Calculated properties

SrCoSeO6 (space group P312), (11-20) surface, 4.9 Å film by DFT-HSE06 → magnetic moment 0.33 μ_B/atom
V3MnGa2C2 (space group P3m1), Ti-for-Mn substitution (Ti(Mn)), 1 in 4 by DFT-PBEsol → ΔE_sub -1.25 eV
A15 Nb3Au, In-for-Au substitution (InAu), 1 in 8 by DFT-r2SCAN → density of electronic states g(E) within roughly 0.4 eV on either side of the Fermi level 1.119 states/eV per atom
BaCo2Ge2 (space group I4/mmm) by DFT-r2SCAN → density of electronic states g(E) within roughly 0.4 eV on either side of the Fermi level 0.461 states/eV per atom
Co3Ni5 (space group P2/m) by DFT-r2SCAN (remark: doubtful: it includes the strain energy of another functional's geometry) → E_form -0.01 eV per atom
W2C (space group P-31m), (11-20) surface, 5.2 Å film by r2SCAN+SOC → density of electronic states g(E) within roughly 0.2 eV on either side of the Fermi level 0.537 states/eV per atom
CuC3NH4I (space group P-1) by PET-MAD-S 1.6+D3(BJ) (machine-learned potential) → V/N 12.2 Å^3/atom; vs experiment: volume 13.11 Å³/atom (293 K, diffraction)
Ti4TaAl5 (space group P2/m), (110) surface, 5.2 Å film by DFT-PBEsol → electron work function 3.81 eV